LiY₇Ni₇TiF₄₀ (P1) / r²SCAN+U / shear modulus 34 GPa / Young's modulus 90 GPa
La23EuCu23ZnBi32 (P1) / r²SCAN+rVV10 (remark: the magnetic order is undecided) / net magnetic moment 0.09 μB per atom
Cu₂O₃ (R3̄c) / r²SCAN+U / net magnetic moment 0.00 μB per atom
LiY₂AgTe₄ (P3m1) / r²SCAN+rVV10 / volume 29.9 Å³ per atom
LiTiAl₆ (P4/mmm), face: (0 0 1) / r2SCAN / mean surface energy of the equilibrium shape 1.05 J/m² / flatness of the equilibrium shape 1.17 / elongation of the equilibrium shape 1 / sphericity of the equilibrium shape 0.91 / formation energy of a 5 nm particle -0.115 eV per atom / share of the equilibrium shape on {001} 13 %
Sr₃Zn₂As₂S₂ (R3̄m) / HSE06 / calculated band gap 1.43 eV
tetragonal LaVO₄ (I4₁/amd) / DD-RSH-CAM with spin-orbit coupling / calculated band gap 6.25 eV [experimental value: LaVO4 (monoclinic monazite, P21/c): band gap 3.5 eV (powder)]
Ta₉W₆TlIn₂ (Cmcm) / r2SCAN / net magnetic moment 0.00 μB per atom
Cu₄O₃(O₂) (C2) / r²SCAN+U+rVV10 / shear modulus 43 GPa / Young's modulus 115 GPa
Ti5Ag4 (P4/nmm), (001) surface / the study of adsorption in HSE06+D4 (starting from r²SCAN's structures) (remark: on one of two sides that nearly tie) / adsorption energy of Cl by HSE06+D4 -1.33 eV
Sr(HF₂)₂(111) surface (Fddd) / r2SCAN / surface energy 0.36 J/m²
Mg2Zn2PBr5 (P21/m) / r2SCAN / volume 25.1 Å³ per atom
RbKCuVSe₄ (C2/c) / r²SCAN+rVV10 / net magnetic moment 0.00 μB per atom
Mg₃Ga₆As₈ (P4̄2m) / r2SCAN / formation energy -0.44 eV per atom
PbLu₆Y₅O₁₈ (Pm) / r2SCAN / formation energy -3.55 eV per atom
Ba3SiO (Pnma), carriers: electrons / HSE06 / electron mass in HSE06, in the lightest direction 0.23 mₑ / electron mass in HSE06, in the heaviest direction 0.86 mₑ / assured density-of-states mass of the electrons in HSE06 0.40 mₑ / complexity factor of the electrons in HSE06 1 / assured complexity factor of the electrons in HSE06 1 / least vertical distance from the electrons' band to the next, near its edge, in HSE06 0.13 eV
RaBa(O₂)₂ (P2₁/m) / r²SCAN+rVV10 / calculated band gap 4.02 eV
KBa₂AsO (Pnma) / r²SCAN+rVV10 / shear modulus 20 GPa / Young's modulus 52 GPa
LiCuMgSnS₄ (Pc) / HSE06 / net magnetic moment 0.00 μB per atom
NaLi₄Mg₄Zn₅BeAl₅Te₂₀ (P1) / r2SCAN / net magnetic moment 0.00 μB per atom
ScAlO3 perovskite (Pnma), O vacancy / the study of a defect (r²SCAN, against HSE06's band edges) / mid-gap formation energy of an O vacancy at the oxygen-poor limit 0.77 eV
Tl3AsSe3 (R3m) / r²SCAN+rVV10 / energy above competing phases -24 meV/atom
Li₂₀Sr₁₀GeSi₈O₃₆(O₂)₂ (P1) / HSE06 / volume 11.4 Å³ per atom
Rb₂Lu₂Ti₃O₁₀(100) surface (P2₁/c) / r2SCAN / ionization potential 2.96 eV